Computed values

ordered Ge0.5Si0.5O2 (I-4, No. 82) by HSE06 => theoretical band-gap energy 6.79 eV
CuGaGeTe4 (I-4, No. 82) by HSE06 => theoretical band-gap energy 1.04 eV
Ge2SbScTe6 (R3, No. 146) by HSE06 => theoretical band-gap energy 1.39 eV
PSi (P6_3/mmc, No. 194) by HSE06+D3 => theoretical band-gap energy 0.39 eV; vs expt.: PSi (Cmc21): band gap 1.71 eV
Pt2SnSiSe2 (P21) by HSE06 => theoretical band-gap energy 0.81 eV
LuScTe2Se2 (C2/c) by HSE06 => theoretical band-gap energy 1.05 eV
Ga2HfMgN4 (R-3m, No. 166) by HSE06 => theoretical band-gap energy 2.20 eV
ThN2 (Pbca), no spin by r2SCAN => theoretical band-gap energy 0.00 eV
SOF2 (Pmn21) by HSE06 => theoretical band-gap energy 6.71 eV
Gd2Sn2O7 (Fd-3m) by HSE06 => theoretical band-gap energy 4.53 eV; vs expt.: band gap 4.9 eV (experimental value quoted from Pei et al.)
GdO6Ti2Tl (Cmc2_1, No. 36) by HSE06 => theoretical band-gap energy 2.99 eV
Cu2HfTe3 (Cc, No. 9) by HSE06 => theoretical band-gap energy 1.37 eV